crystal & space group & system & lab value & theory & remark & result \\
\hline
γ-InSe & R3m & S substituting for Se (site 1 of 2), 1 in 14 & - & PBEsol+D3(BJ) & doubtful: it includes the strain energy of another functional's geometry & substitutional energy -0.33 eV \\
1T-platinum(IV) selenide & P-3m1 & 2D sheet, 1 ML & - & DFT (r2SCAN) & - & ionization potential 5.95 eV \\
ordered Mg$_{0.5}$Zn$_{0.5}$O(100) slab & Pmn2$_{1}$ & 8.2-Å-thick slab & - & PET-MAD-S 1.6 (machine-learned potential) & - & surface formation energy 1.35 J m⁻² \\
fcc Ir & Fm-3m & (001) surface, 13.4 Å film & - & WC & doubtful: it includes the strain energy of another functional's geometry & surface formation energy 3.32 J m⁻² \\
ordered Sn$_{0.25}$Si$_{0.75}$ & P-4m2 & neutral Sn-on-Si antisite defect (Sn$_{\mathrm{Si}}$) (next to 2 Si and 2 Sn), Si-rich environment, 32 atoms per supercell & - & MACE-MPA-0 (machine-learned potential) & - & E$_{form}$ -0.23 eV \\
beryllium dichloride & P-3m1 & 2D sheet, 3-layer slab & - & HSE06@PBE & - & computed smallest direct gap 7.667 eV \\
Au$_{2}$CuSn$_{3}$(10-10) slab & P-3m1 & 3.7-Å-thick slab & - & DFT-PBE & doubtful: it includes the strain energy of another functional's geometry & surface formation energy 0.55 J m⁻² \\
orthorhombic germanium(II) sulfide & - & 2D sheet, 3-layer slab & GeS (orthorhombic layered, Pnma): ionisation energy = 5.74 eV (XPS) & vdW-DF-cx & - & ionization potential 4.98 eV \\
TaS2 & R-3m & sheet, 3 layers & - & PBE+D3(BJ) & - & energy of cleavage 0.59 J m⁻² \\
CsGaSe3 & P21/c & - & volume = 32.34 Å³/atom (diffraction) & DFT-PBEsol & - & mean atomic volume 31.6 A^3/atom \\
CuSnO$_{2}$ & P4mm & - & - & DFT (r2SCAN) & - & Fermi-surface average of v$_{F}$ 4.716 10⁵ m/s \\
Ga2AlAs3 & Cm & Sn substituting for Ga, 1 in 10 & - & DFT-PBE & doubtful & substitutional energy 1.28 eV \\
In$_{2}$GeSiO$_{7}$ & Cm & substitutional N impurity at the O site (N$_{\mathrm{O}}$) (site 1 of 5), 1-in-21 replacement & - & HSE06@PBE & doubtful: differences from other cells or methods may come from unequal k-meshes, smearings or other settings & largest atomic spin magnetic moment 0.304 Bohr magnetons \\
Ge3Si3N8 & C2 & Al substituting for Si (site 2 of 2), 1 in 6 & - & r²SCAN+D3(BJ) & - & net spin magnetisation per cell 1 Bohr magnetons; largest atomic spin magnetic moment 0.076 Bohr magnetons \\
fergusonite yttrium orthoniobate & C2/c & - & band gap = 4.55 eV (monoclinic fergusonite, powder, UV-vis diffuse reflectance) & DFT (r2SCAN) & - & computed band gap 4.14 eV \\
ordered Ga$_{0.2}$Al$_{0.8}$P & I-4 & substitutional Ge impurity at the P site (Ge$_{\mathrm{P}}$) (next to 4 Al), 1-in-15 replacement & - & DFT-PBEsol & - & substitutional energy 2.42 eV \\
wurtzite AlAs & P63mc & (10-10) surface, 7.0 Å film & bulk AlAs (zincblende, F-43m): smallest direct gap = 3.03 eV (300 K, excitonic gap, photoluminescence) & DFT-PBE & - & computed smallest direct gap 1.699 eV \\
zinc-blende CdTe & F-43m & (110) surface, 6.9 Å film & - & DFT-PBE & doubtful: it includes the strain energy of another functional's geometry & surface formation energy 0.21 J m⁻² \\
Sn$_{4}$Ge$_{3}$(110) slab & C2/m & 8.0-Å-thick slab & - & SCAN & - & DOS within ~0.2 eV of E$_{F}$ 0.403 states/eV per atom \\
InGaS$_{3}$ & C2/m & - & - & WC & doubtful: it includes the strain energy of another functional's geometry & heat of formation -0.61 eV atom⁻¹ \\
Pt$_{2}$Si$_{3}$C$_{3}$Sn$_{2}$ & P3m1 & - & - & vdW-DF-cx & - & DOS within ~0.4 eV of E$_{F}$ 0.260 states/eV per atom \\
Rb2PdCl4 & P4/mmm & - & a = 7.27 Å (tetragonal, X-ray diffraction) & DFT-PBEsol & - & cell length a 7.156 Å; length of lattice vector c 4.327 Å; theoretical density 3.141 g/cm^3; average distance from each atom to its closest neighbor 2.592 Å; average bond length from Pd to its 4 closest atoms 2.294 Å \\
Fe3PtNi2 & Cmmm & (100) surface, 3.7 Å film & - & EAM (force field) & - & surface formation energy 2.17 J m⁻² \\
In$_{2}$GaSb$_{3}$Te$_{9}$ & - & 2D sheet & - & DFT-PBE & doubtful & ionization potential 5.02 eV \\